Calculated properties

| formula | space group | case | functional | calculated band-gap energy [eV] | experiment |
|---|---|---|---|---|---|
| LiBeAs | P-6m2 | - | HSE06 hybrid DFT | 0.00 | - |
| Rb2CdBr4 | I4/mmm | - | DFT-LDA | 2.15 | - |
| Cs2Rb2NaAg3S4 | Fmm2 | - | AM05 | 1.05 | - |
| Pb2ScNbO6 | P4/mmm | on the lattice of Pb2AlNbO6 | HSE06 hybrid DFT | 2.11 | unstrained Pb2ScNbO6 (alloy, Pm-3m): band gap 3.2 eV (optical absorption edge) |
| TiTaWRu | P4mm | - | HSE06 hybrid DFT | 0.00 | - |
| InAlSTe | Pm | - | DFT-LDA | 0.67 | - |
| ZnGeP2 | P-4m2 | - | M05 | 1.64 | ZnGeP2 (I-42d): band gap 2.0 eV (single crystal, absorption edge and electroreflectance) |
| Cs3RbBr4 | Cmmm | +3% strain along [001], no Poisson relaxation | HSE06 hybrid DFT | 5.35 | - |
| BaN2 | C2/c | same cell size and shape as RaN2 | HSE06 hybrid DFT | 0.00 | - |
| NiAgTe | F-43m | - | HSE06 hybrid DFT | 0.00 | - |
| InAlAsSb | Pmmn | - | HSE06 hybrid DFT | 0.00 | - |
| Ti3AuN | Pm-3m | +3% biaxial strain in the (001) plane, other dimensions held | HISS | 0.00 | - |